Crystal; Space group; Method; Result; experiment
Fe3Al; Fm-3m; OFR2; formation energy -0.17 eV per atom; formation enthalpy = -78 kJ/mol (assessed experimental data)
Sr5Nb4O15; P-3c1; DFT-HSE06; electronic part of the relative permittivity (ε_el) 4.21; -